CsCl-type CsBr (Pm-3m); rVV10; E_form: -1.86 eV per atom [experiment: formation enthalpy = -94.3 kcal/mol (CsCl type, 298 K)]
face-centered cubic Rh; SCAN; mean atomic volume: 13.6 A^3/atom [experiment: volume = 13.75 Å³/atom (diffraction)]
thorianite (ThO₂); revTPSS; bulk modulus K: 196 GPa [experiment: bulk modulus = 193 GPa (298 K)]
ZrSiO₄ (I4₁/amd); BEEF-vdW; bulk modulus K: 201 GPa [experiment: bulk modulus = 224.5 GPa (single crystal, isothermal)]
sillenite-type Bi₁₂SiO₂₀; AM05; unit cell dimension a: 10.132 angstrom [experiment: a = 10.104 Å (sillenite, single crystal)]
Th₂Se₅ (Pbcn); r2SCAN+D4; calculated minimum direct band gap: 1.04 eV
Pb2NbO2(SeO3)2Cl (P21), on the r2SCAN structure; DD-r2SCANH with spin-orbit coupling; calculated energy gap: 4.47 eV [experiment: Pb2NbO2(SeO3)2Cl (monoclinic): band gap = 3.67 eV]
Be₂C (Fm-3m); revPBE; bulk modulus K: 195 GPa